compound  space group  case  functional  remark  result  measured
LuAgSi$_2$O$_6$  C2/c  -  HSE06  -  volume 12.6 Å^3/atom  -
Ra$_3$Mo$_2$O$_9$ (0001) surface  R$\bar{3}$m  -  r2SCAN+U  about 1.6 eV more on a face of like energy; the crystal distorts in a learned potential  electron affinity (semilocal DFT) 2.16 eV; semi-local DFT ionization potential (IP) 4.62 eV  -
SnGeTe2  Pm  interstitial H  r2SCAN+rVV10  -  H–host binding energy for a single guest atom -0.97 eV; effective volume of one added hydrogen atom 7.0 Å3; total magnetic moment of the cell with one extra H atom relative to the pristine cell 0.00 μ_B  -
α-Mg  -  -  r2SCAN  -  volume 22.4 Å^3/atom  volume = 23.79 Å³/atom (diffraction)
inverse spinel MgFe$_2$O$_4$ (001) surface  P4$_1$22  -  the study of adsorption in HSE06 (starting from r2SCAN's structures)  -  CH$_3$ adsorption energy (HSE06) 0.10 eV  -
orthorhombic LaGaO$_3$  Pnma  -  a fit to the RPA's screening (on r2SCAN's bands)  -  screening wavenumber 1.48 Å⁻¹  -
PbSi$_3$C$_4$  P$\bar{4}$3m  -  r2SCAN  -  heat of formation 0.30 eV per atom  -
PtCd (111) surface  Pmma  -  r2SCAN  -  surface energy per unit area 1.21 J m⁻²  -
Ba$_4$RuO$_5$  Immm  -  r2SCAN  -  heat of formation -2.41 eV per atom  -
BaScON  Pmmn  -  r2SCAN+rVV10  -  volume 16.5 Å^3/atom  -
Nb$_8$O$_9$N$_7$  Pmm2  -  r2SCAN  -  shear modulus G 58 GPa; Young's modulus E 157 GPa  -
Cs$_3$GaNb$_4$W$_4$O$_{24}$  P1  -  r2SCAN+U  -  crystallographic density D$_x$ 5.73 g/cm^3; decomposition energy (negative if stable) 40 meV atom⁻¹  -
NaWS$_3$  P$\bar{1}$  -  r2SCAN+rVV10  -  incompressibility 28 GPa  -
VMnSn2Sb2  F222  -  r2SCAN+rVV10  -  incompressibility 74 GPa  -
K$_2$PtTe$_2$  Immm  -  r2SCAN  -  net spin moment 0.00 μ_B/atom  -
Pd$_4$Pb (121) surface  I4/m  -  the study of adsorption in HSE06 (starting from r2SCAN's structures)  -  hybrid-DFT (HSE06) adsorption energy for *H -0.67 eV; hybrid-DFT (HSE06) adsorption energy for *S -1.10 eV; E$_{ads}$(H) − E$_{ads}$(S) (HSE06) 0.44 eV  -
Mn$_6$TiO$_8$  Fm$\bar{3}$m  -  r2SCAN  -  calculated bandgap 1.55 eV  -
Zn$_3$In$_2$F$_8$  C2/m  -  HSE06  -  calculated smallest direct band-gap energy E$_g$,dir 3.74 eV  -
Sc$_4$Se$_5$S  C2/m  -  r2SCAN  -  volume 23.8 Å^3/atom  -
Rb$_2$GdScO$_4$  P2/m  -  HSE06  -  heat of formation -2.69 eV per atom  -
Cr$_2$Mo$_3$O$_{12}$  R$\bar{3}$  -  r2SCAN+U  -  net spin moment 0.00 μ_B/atom  -
layered hexagonal MgMoN$_2$  -  -  r2SCAN  -  volume 9.8 Å^3/atom  volume = 9.68 Å³/atom (298 K, diffraction)
CoPd  Cmcm  (061) surface  RPBE  -  surface energy per unit area 1.48 J m⁻²  -
Ca$_3$Lu$_2$O$_6$  P$\bar{3}$m1  -  r2SCAN  -  net spin moment 0.00 μ_B/atom  -
WO$_3$  Fd$\bar{3}$m  -  r2SCAN  -  crystallographic density D$_x$ 5.73 g/cm^3; decomposition energy (negative if stable) 50 meV atom⁻¹; atomisation energy per atom 6.39 eV per atom  WO3 (P21/c): density = 7.16 g/cm³ (specific gravity), cohesive energy = 2439.8 kJ/mol (standard enthalpy of atomisation at 298 K)
LaPtIn  P$\bar{6}$2m  -  r2SCAN  -  volume 24.0 Å^3/atom  -
CaC2O4  Pmna  (100) surface  r2SCAN  -  IP 7.21 eV  -
FeAl (100) surface  P4/mmm  -  r2SCAN  -  surface energy per unit area 2.28 J m⁻²  -
In2Al3P5  Cmc21  (510) surface  r2SCAN  -  surface energy per unit area 0.78 J m⁻²  -
BaCdTe$_2$  Pnma  -  r2SCAN  -  net spin moment 0.00 μ_B/atom  -
BaAg$_7$FeV$_7$F$_{48}$  C2/m  -  r2SCANh  the magnetic order is undecided  net spin moment 0.06 μ_B/atom  -
MgFeRh$_2$  Fm$\bar{3}$m  -  r2SCAN  -  crystallographic density D$_x$ 8.56 g/cm^3; decomposition energy (negative if stable) 14 meV atom⁻¹; atomisation energy per atom 4.71 eV per atom; density of states at the Fermi level 0.44 per eV per atom  -